First-principles data

Experiment gives unstrained Ag (Fm-3m) a volume of 16.87 Å³/atom (diffraction). With PET-OMAD-S (machine-learned potential), we obtain for Ag [Fm-3m] (-0.75% biaxial strain in the (110) plane) a volume of 16 Å³ per atom.